Ga3AlN4 (Cmmm) by DFT-PBE → calculated minimum direct band gap 0.778 eV [measured: Ga3AlN4 (alloy, P63mc): band gap = 3.95 eV (film, 106 nm, 300 K, spectroscopic ellipsometry)]
Heusler MnNi₂Sn by DFT-PBE → density of states within about 0.2 eV of the Fermi energy 0.652 states/eV per atom, average electron speed at the Fermi level 4.485 10⁵ m/s, spin polarization near EF -26.78 %, maximum local spin moment 3.560 μB